DFT results

* rhodium arsenide (RhAs₂) (P2₁/c, #14): r²SCAN energy of formation -0.6 eV per atom
* C3 Fe2 Si1 V3 (P4/mmm, #123): r²SCAN net moment 0.0 μB per atom
* cesium cadmium iodide (CsCdI₃) (Pnma, #62): r²SCAN volume 42 Å³ per atom
* LiScFe2Ge2 (Pmn21): r²SCAN density 5.35 g/cm³, energy above competing phases 94 meV/atom, cohesive energy 4.11 eV/atom, states at Fermi level 0.34 per eV per atom
* magnesium nickel oxide (Mg₇NiO₈) (P4/mmm, #123): r2SCAN+U density 3.99 g/cm³, energy above competing phases 1 meV/atom
* sphene (CaTiSiO₅) (C2/c, #15): r2SCAN, under hydrostatic pressure bulk modulus under hydrostatic pressure 132 GPa
* samarium magnesium silicide (Sm₂MgSi₂) (P4/mbm, #127): the Hubbard-I limit (on PBEsol, with multiplets scaled to measurement) height of the empty 4f level above the Fermi level 1.46 eV, valence of the lanthanide in the Hubbard-I limit 3
* lutetium manganese silicide (LuMnSi₂) (I4₁/amd, #141): r²SCAN shear modulus 76 GPa, Young's modulus 189 GPa
* L21 Mn₂CrAl, double counting: fixed, kelvin: 600: PBEsol+DMFT at 600 K with a fixed double counting, paramagnetic paramagnet's gap by DMFT 0.0 eV, mass enhancement by DMFT 1.9, electronic heat capacity coefficient γ by DMFT, per formula unit 20.1 mJ/(mol K²), paramagnet's largest lasting local moment along one axis by DMFT 0.8 μB, largest instantaneous local moment along one axis by DMFT 2.17 μB
* Li5Zn2Ge2 (P-3m1), no spin: r²SCAN density 4.03 g/cm³, cohesive energy 2.44 eV/atom, states at Fermi level 0.13 per eV per atom
* PbAu2Br4 (P-1): HSE06 calculated band gap 1.9 eV
* Ge1 O3 Sr1 (Pm3̄m, #221): HSE06 calculated band gap 2.1 eV [experiment: band gap 2.7 eV (cubic perovskite)]